{"formula": "ScInN2", "sg": "P-3m1", "xc": "DFT (PBE)", "lowest zone-center optical phonon frequency (negative if imaginary) [1/cm]": 73.21}
{"formula": "wurtzite AlN", "sg": "P63mc", "case": "+1.5% biaxial strain in the (0001) plane, other dimensions held", "xc": "r²SCAN+D3(BJ)", "total (electronic + ionic) dielectric constant": 8.4, "measured": "unstrained AlN (wurtzite, P63mc): static permittivity 9.14 (quoted from earlier experiment)"}
{"formula": "CCrS", "sg": "Pmn21", "case": "+1.6% (001) biaxial strain", "xc": "SCAN", "DOS within ~0.2 eV of EF [states/eV per atom]": 0.666, "ΔE vs. the undeformed cell [meV per atom]": 3.323, "average in-plane stress (tensile positive) [GPa]": 2.929}
{"formula": "SrGeO3", "sg": "R32", "case": "at 10 GPa", "xc": "MACE-MPA-0 (machine-learned potential)", "V/N [Å3/atom]": 12.4, "measured": "SrGeO3 (C2/c) at ambient pressure: volume 15.91 Å³/atom (293 K, diffraction)"}
{"formula": "Mg2PCl", "sg": "R3m", "case": "+2.4% biaxial strain in the (0001) plane", "xc": "DFT (PBE)", "a-axis length [Å]": 4.353, "unit-cell edge length c [Å]": 19.42, "density [g cm⁻³]": 1.798, "mean nearest-neighbor separation [Å]": 2.499, "distance from phosphorus to the closest atom in its first coordination shell [Å]": 2.391, "largest P–ligand distance in the first coordination shell [Å]": 2.525}
{"formula": "ordered In0.5Al0.5BP2", "sg": "R3m", "xc": "PET-MAD-S 1.6 (machine-learned potential)", "formation energy from the elements [eV per atom]": -0.15}
{"formula": "Ti-V-Mn compound Ti4V3Mn5", "sg": "Amm2", "xc": "DFT (PBE)", "maximum site-projected spin moment [μ_B]": 0.000}
{"formula": "ordered In0.5Al0.5P0.5As0.5", "sg": "Pmm2", "case": "-1.5% (001) biaxial strain", "xc": "MACE-MPA-0 (machine-learned potential)", "ΔE vs. the undeformed cell [meV per atom]": 2.913, "average in-plane stress (tensile positive) [GPa]": -1.287}
{"formula": "AlB7N8", "sg": "Fmm2", "xc": "PET-OMAD-S+D3(BJ) (machine-learned potential)", "V/N [Å3/atom]": 9.2}
{"formula": "RuO2", "sg": "P42/mnm", "xc": "revPBE", "DOS within ~0.2 eV of EF [states/eV per atom]": 0.560}
{"formula": "GeO2", "sg": "Pccn", "xc": "DFT (PBE)", "calculated Eg [eV]": 3.27, "measured": "GeO2 (rutile, P42/mnm): band gap 4.68 eV"}
{"formula": "LuVO3 (lutetium vanadium oxide)", "sg": "Pm-3m", "xc": "PBEsol+U", "remark": "doubtful", "near-EF spin polarization [%]": 17.90, "maximum site-projected spin moment [μ_B]": 0.407, "measured": "LuVO3 (Pnma): ordered moment 1.2 μB (single crystal, for V, single-crystal neutron diffraction and spherical neutron polarimetry)"}
{"formula": "CuO6Pb2Te", "sg": "I4/m", "case": "-1% (001) biaxial strain", "xc": "r²SCAN+rVV10", "me* [m_e]": 1.66}
{"formula": "YCuTe2", "sg": "P3m1", "case": "+1.2% biaxial strain in the (10-10) plane", "xc": "DFT-LDA", "V/N [Å3/atom]": 26.9}
{"formula": "ordered Mg0.5Zn0.5F2", "sg": "Cmmm", "case": "under +1.5% shear between [010] and [001]", "xc": "DFT (PBE)", "lowest zone-center optical phonon frequency (negative if imaginary) [1/cm]": 79.89, "mean high-frequency relative permittivity": 2.218}
{"formula": "HfZr2TiN4", "sg": "Pmm2", "xc": "DFT (PBE)", "remark": "doubtful: it includes the strain energy of another functional's geometry", "formation energy from the elements [eV per atom]": -1.69}
{"formula": "Fe2O6Se", "sg": "P321", "xc": "PBE+U", "formation energy from the elements [eV per atom]": -1.41}
{"formula": "TiVC2 (titanium vanadium carbide)", "sg": "P4/mmm", "xc": "DFT (PBEsol)", "density [g cm⁻³]": 5.500, "mean nearest-neighbor separation [Å]": 2.093, "a-axis length [Å]": 2.977, "unit-cell edge length c [Å]": 4.185, "⟨d⟩ from the V site to its 6 NNs [Å]": 2.101}
{"formula": "ordered AuGa0.5Al0.5S2", "sg": "I-4", "case": "at p = 4.5 GPa", "xc": "DFT (PBE)", "V/N [Å3/atom]": 20.4}
{"formula": "BiS3Sb", "case": "nanosheet", "xc": "PET-OMat-S (machine-learned potential)", "remark": "without LO-TO splitting", "highest Γ-point phonon frequency [1/cm]": 266}
{"formula": "ordered Mg0.75Zn0.25O", "sg": "Cmmm", "xc": "rigid-ion Morse (force field)", "GH [GPa]": 103.6, "E_VRH [GPa]": 259.1, "structural energy difference relative to the C2/m form [meV per atom]": 0.26}
{"formula": "PbAs2S4", "sg": "Pnma", "case": "-0.75% uniaxial strain along [001]", "xc": "DFT (PBE)", "largest As–ligand distance in the first coordination shell [Å]": 2.758, "mean lateral strain ε_lat [%]": 0.185}
{"formula": "YGa3N4 (yttrium gallium nitride)", "sg": "Cmmm", "xc": "DFT (r2SCAN)", "V/N [Å3/atom]": 10.8}
{"formula": "MnFeF4 (manganese iron fluoride)", "sg": "Cmmm", "xc": "DFT (r2SCAN)", "maximum site-projected spin moment [μ_B]": 4.182}